DFT results

Task: estimate the r²SCAN result for Y3CSb (space group P4/mbm).
Answer: reflectivity for light of wavelength 450 nm 31 %, reflectivity for light of wavelength 550 nm 33 %, reflectivity for light of wavelength 633 nm 38 % and reflectivity for light of wavelength 650 nm 40 %

When Eu (Im-3m) is measured, the volume is 48.86 Å³/atom (diffraction).
Q: What does r²SCAN give for hcp europium?
A: The average volume per atom is 42.7 Å^3/atom.